Computed values

LDA run on Ge5Si (Imm2, no. 44), under uniaxial strain of -3% in the [100] direction, other dimensions fixed finished: energy difference ΔE with respect to the unstrained lattice = 10.38 meV atom⁻¹, longitudinal stress in uniaxial tension (+) or compression (−) = -5.336 GPa
optB88-vdW run on NbMo2S3Se3 (P3m1, no. 156) finished: formation energy = -0.95 eV atom⁻¹
LDA run on CuS, two-dimensional crystal, in the unit cell of FeS finished: E_vac − E_F = 6.35 eV
GGA-PBEsol run on YInSc2O6 (R32) finished: V/N = 12.3 Å³ per atom
r²SCAN run on ordered Cd0.5Zn0.5Te (P3m1, no. 156), biaxial ε_∥ = +1%, (0001) plane (remark: without LO-TO splitting) finished: maximum zone-center phonon frequency (no LO-TO splitting) = 170 cm⁻¹
GGA-PBE run on Ba2SrTi3O9 (Cmmm, no. 65), P = 4 GPa finished: V/N = 12.5 Å³ per atom
r²SCAN run on PtTe (P42/mmc, no. 131) finished: formation energy = -0.31 eV atom⁻¹
RPBE run on NiAs-type IrSn (P63/mmc, no. 194) finished: V/N = 20.2 Å³ per atom [expt.: volume = 19.05 Å³/atom (diffraction)]
SevenNet-l3i5 (machine-learned potential) run on HfZr (P-6m2), +2% biaxial strain in the (0001) plane, other dimensions held finished: energy difference ΔE with respect to the unstrained lattice = 10.97 meV atom⁻¹, average of the two in-plane principal stresses (tension taken as positive) = 3.638 GPa
WC run on TiWN2 (R-3m, no. 166), P = 1.5 GPa finished: calculated energy band gap = 0.00 eV
GGA-PBE run on WMoS2Te2, two-dimensional crystal, biaxial strain ε_∥ = +2% (remark: doubtful: the gap is so narrow that the bands may be crossed or inverted) finished: calculated energy band gap = 0.08 eV
GGA-PBE run on ordered Hf0.2Ti0.8N (Immm, no. 71), P = 16 GPa finished: V/N = 9.6 Å³ per atom
LDA run on NaY2FeO6 (R-3, no. 148), uniaxial [0001] strain of +3% finished: CBM effective mass = 1.59 m_e
SevenNet-0 (machine-learned potential) run on NbCuCo2 (P4/mmm) (remark: doubtful: it relaxed to a cell whose proportions differ from the given one's by over 8%) finished: formation energy = 0.03 eV atom⁻¹
GGA-PBE run on NiPd (P-6m2) finished: total magnetic moment per atom = 0.53 μB/atom
PBEsol+U run on CdSn3O4, sheet (remark: doubtful) finished: conduction band minimum below the vacuum level = 3.70 eV
r²SCAN run on ordered Sn0.5Ge0.5C7 (P-4m2, no. 115), biaxial ε_∥ = +0.5%, (001) plane finished: V/N = 7.7 Å³ per atom
AM05 run on TiTaCSi (R3m, no. 160) (remark: doubtful: it includes the strain energy of another functional's geometry) finished: formation energy = -0.63 eV atom⁻¹
PBE+D3(BJ) run on InS (P63/mmc, no. 194), from an initial WZ structure finished: formation energy = -0.40 eV atom⁻¹ [expt.: InS (Pnnm): formation enthalpy = -0.7157 eV/atom (298.15 K)]
GGA-PBE run on TiFeH2 (Cmmm) finished: total magnetic moment per atom = 0.00 μB/atom
MACE-MPA-0+D3(BJ) (machine-learned potential) run on H2O (Cmc21) finished: V/N = 9.6 Å³ per atom [expt.: volume = 10.72 Å³/atom (diffraction)]
CHGNet 0.3.0 (machine-learned potential) run on Hg2STe (P4/mmm) (remark: doubtful: it relaxed to a cell whose proportions differ from the given one's by over 8%) finished: V/N = 27.1 Å³ per atom
PET-MAD-S 1.6 (machine-learned potential) run on CsPbBr2Cl (P4/mmm, no. 123), biaxial ε_∥ = +1%, (110) plane (remark: without LO-TO splitting) finished: maximum zone-center phonon frequency (no LO-TO splitting) = 113 cm⁻¹
PET-OMAD-S (machine-learned potential) run on InGaAl2P4 (R3m, no. 160), biaxial ε_∥ = -1%, (0001) plane finished: energy difference ΔE with respect to the unstrained lattice = 2.192 meV atom⁻¹, average of the two in-plane principal stresses (tension taken as positive) = -1.653 GPa
GGA-PBEsol run on In4O4SeS (P-6m2, no. 187), +1% equibiaxial strain in (0001), other strain components zero finished: calculated energy band gap = 0.00 eV
GGA-PBEsol run on SrInSn (P63/mmc, no. 194) finished: V/N = 30.4 Å³ per atom
rev-vdW-DF2 run on Cu3SSe2 (P4/nmm, no. 129) finished: density ρ = 5.786 g/cm³, average nearest-neighbour interatomic distance = 2.369 Å, unit cell dimension a = 3.732 Å, c-axis length = 15.69 Å, average Cu-site bond length (8 nearest neighbors) = 2.517 Å
GGA-PBE run on W2MoS5Se (Cm, no. 8), uniaxial [010] strain of +1% finished: calculated energy band gap = 0.87 eV
r²SCAN run on Ru2Ge3 (I4/mmm, no. 139) (remark: doubtful: it includes the strain energy of another functional's geometry) finished: formation energy = 0.00 eV atom⁻¹
GGA-PBEsol run on hexagonal diamond Si (P63/mmc), +2.4% uniaxial strain along [0001], other dimensions held finished: CBM effective mass = 0.27 m_e [expt.: unstrained Si (phase not stated): electron mass = 0.19 m_e (smallest effective mass)]
r²SCAN+rVV10 run on HfSnTe4 (P-3m1) finished: elastic stiffness coefficient c33 = 26.84 GPa, elastic stiffness coefficient c44 = 7.65 GPa, Poisson's ratio (Hill) = 0.267
PET-OMat-S (machine-learned potential) run on Ta5Ti2Ru7 (P4/mmm, no. 123), biaxial ε_∥ = +1.5%, (001) plane finished: V/N = 15.8 Å³ per atom